{"formula": "ZrN", "sg": "P-62m", "observed": "ZrN (Fm-3m): formation enthalpy = -365.3 kJ/mol (298 K, NIST-JANAF thermochemical tables)", "xc": "DFT (PBEsol)", "formation enthalpy [eV atom⁻¹]": -1.59}
{"formula": "Ge4 Pt4 S1 Te3", "sg": "R3", "xc": "DFT (PBEsol)", "Hill-averaged shear modulus G_H [GPa]": 68.92, "Young's modulus E in the Hill approximation [GPa]": 175.7, "highest Γ-point phonon frequency of the simulation cell [cm-1]": 274.9, "mixing enthalpy with respect to P213 PtGeTe and P213 PtGeS [meV atom⁻¹]": 45.75, "Poisson's ratio (Hill)": 0.275, "polycrystalline longitudinal sound velocity [km s⁻¹]": 4.596}
{"formula": "Hg1 Li1 Nb1 Pt1", "sg": "F-43m", "xc": "rSCAN", "effective mass of electrons [mₑ]": 1.90}
{"formula": "C1 N4 Si2", "sg": "Aea2", "case": "+1.5% shear, axes [001] and [100]", "xc": "DFT (r2SCAN)", "remark": "without LO-TO splitting", "highest Γ-point phonon frequency [cm-1]": 2336}
{"formula": "Ga1 Na1 O8 Se2", "sg": "C2/m", "xc": "DFT (PBEsol)", "calculated minimum direct band gap [eV]": 2.894}
{"formula": "Pd3 W1", "sg": "P63/mmc", "xc": "DFT (r2SCAN)", "remark": "without LO-TO splitting", "highest Γ-point phonon frequency [cm-1]": 238}
{"formula": "ordered Sr2Ge0.5Sn0.5", "sg": "R-3m", "xc": "SCAN", "calculated band gap [eV]": 0.57}
{"formula": "B4 Hf1 Sc1", "sg": "P6/mmm", "case": "1/1 superlattice", "xc": "PET-OMAD-S (machine-learned potential)", "formation enthalpy [eV atom⁻¹]": -0.99}
{"formula": "Cs1 Na2 S3 Sb1 Se1", "sg": "Cm", "xc": "DD-PBE0", "calculated minimum direct band gap [eV]": 4.134}
{"formula": "Au1 Si1 Sn2 Sr1", "sg": "I4mm", "xc": "r2SCAN+rVV10", "cell volume per atom [Å^3/atom]": 24.2}
{"formula": "LuTaS4", "sg": "C2/c", "case": "+1% uniaxial strain along [001]", "xc": "hybrid DFT (HSE06)", "lattice parameter a [angstrom]": 7.785, "b lattice parameter [angstrom]": 13.35, "lattice parameter c [angstrom]": 6.122, "theoretical density [g/cc]": 6.346, "mean NN distance [angstrom]": 2.425, "shortest Lu–neighbor distance in the first coordination shell [angstrom]": 2.682}
{"formula": "Al1 Fe1 Mn2", "sg": "P4/mmm", "case": "constrained to the Mn2FeGa lattice", "xc": "hybrid DFT (HSE06)", "remark": "doubtful: it relaxed to a cell whose proportions differ from the given one's by over 8%", "magnetic moment per atom [μB per atom]": 2.69}
{"formula": "TaRh2B4", "sg": "Immm", "case": "-0.75% uniaxial strain along [001]", "xc": "DFT (r2SCAN)", "lattice parameter a [angstrom]": 3.138, "b lattice parameter [angstrom]": 3.283, "lattice parameter c [angstrom]": 12.82, "theoretical density [g/cc]": 10.82, "mean NN distance [angstrom]": 2.013, "shortest B–neighbor distance in the first coordination shell [angstrom]": 1.801}
{"formula": "Ba1 Ca1 S3 Se1 Sr2", "sg": "Pm", "xc": "PET-OMat-S (machine-learned potential)", "Hill-averaged shear modulus G_H [GPa]": 28.95, "Young's modulus E in the Hill approximation [GPa]": 71.70, "highest Γ-point phonon frequency of the simulation cell [cm-1]": 237.7, "mixing enthalpy with respect to P2/m BaSr2CaSe4 and P2/m BaSr2CaS4 [meV atom⁻¹]": 11.38, "Poisson's ratio (Hill)": 0.238, "polycrystalline longitudinal sound velocity [km s⁻¹]": 4.737}
{"formula": "Ba1 Ca1 La4 Mg6", "sg": "I4/mmm", "xc": "DFT (PBEsol)", "density of states within about 0.4 eV of the Fermi energy [states/eV per atom]": 0.981, "Hill-averaged shear modulus G_H [GPa]": 18.37, "Young's modulus E in the Hill approximation [GPa]": 45.70, "highest Γ-point phonon frequency of the simulation cell [cm-1]": 202.2, "mixing enthalpy with respect to P4/mmm BaMg3La2 and P4/mmm CaMg3La2 [meV atom⁻¹]": 4.591, "Poisson's ratio (Hill)": 0.244}
{"formula": "Y2Mn2Ga", "sg": "Cmmm", "xc": "hybrid DFT (HSE06)", "cell volume per atom [Å^3/atom]": 19.4}
{"formula": "Cs3 Li2 P2 Rb1", "sg": "Pm", "case": "uniaxial strain ε = -1.5% along [100]", "xc": "DFT (PBEsol)", "remark": "doubtful", "low-frequency dielectric constant": 15.2}
{"formula": "Au2AgNiIn2", "sg": "C2", "case": "+2% biaxial strain in the (010) plane", "xc": "DFT (r2SCAN)", "remark": "without LO-TO splitting", "highest Γ-point phonon frequency [cm-1]": 205}
{"formula": "Ta2O5", "sg": "Cmmm", "case": "at 4.5 GPa", "observed": "Ta2O5 (Pmmm) at ambient pressure: volume = 12.73 Å³/atom (diffraction)", "xc": "DFT (PBEsol)", "cell volume per atom [Å^3/atom]": 13.6}
{"formula": "Ag1 Al1 La1 Y1", "sg": "P4mm", "case": "constrained to the LaYAgZn lattice", "xc": "DFT (PBEsol)", "product of resistivity and electron mean free path in the ab plane [10⁻¹⁶ Ω m²]": 16.30, "ρλ along the c-axis [10⁻¹⁶ Ω m²]": 21.46}
{"formula": "H1 Ta1", "sg": "Cccm", "xc": "RPA@r2SCAN", "formation enthalpy [eV atom⁻¹]": -0.15}
{"formula": "As1 Mg4 P7 Sr1", "sg": "P1", "xc": "DFT (r2SCAN)", "cell volume per atom [Å^3/atom]": 20.2}
{"formula": "Au1 Cd2 In1 Se4", "sg": "Cm", "xc": "DFT (PBEsol)", "remark": "without LO-TO splitting", "highest Γ-point phonon frequency [cm-1]": 207}
{"formula": "Bi1 Na3 Nb2 O9", "sg": "P-3m1", "xc": "DFT (r2SCAN)", "cell volume per atom [Å^3/atom]": 12.8}
{"formula": "Ga1 Rh4 Sc2 Zn1", "sg": "P4/mmm", "xc": "hybrid DFT (HSE06)", "remark": "doubtful: it includes the strain energy of another functional's geometry", "formation enthalpy [eV atom⁻¹]": -1.13}
{"formula": "Lu1 Mg1 N1 O1", "sg": "Pmma", "xc": "hybrid DFT (HSE06)", "incompressibility [GPa]": 136}
{"formula": "ErVO4", "sg": "I41/a", "xc": "MS1", "formation enthalpy [eV atom⁻¹]": -3.13}
{"formula": "Be2Ge2P3Sb", "sg": "C2", "xc": "DFT (r2SCAN)", "cell volume per atom [Å^3/atom]": 19.2}
{"formula": "Al2 Ca1 Se4", "sg": "I-4", "xc": "hybrid DFT (HSE06)", "effective mass of electrons [mₑ]": 0.24}
{"formula": "Ag1 Br6 Na1 Sn2", "sg": "R3", "xc": "DFT (PBEsol)", "Debye temperature (elastic) [K]": 99.51}
{"formula": "Br4 Cl2 Na1 Rb1 Te1", "sg": "C2", "xc": "HSE12", "calculated band gap [eV]": 3.73}
{"formula": "Al1 As3 In5 P3", "sg": "P3m1", "xc": "DFT (r2SCAN)", "theoretical density [g/cc]": 4.864, "mean NN distance [angstrom]": 2.543, "lattice parameter a [angstrom]": 4.193, "lattice parameter c [angstrom]": 20.60, "⟨d⟩ from the P site to its 4 NNs [angstrom]": 2.548}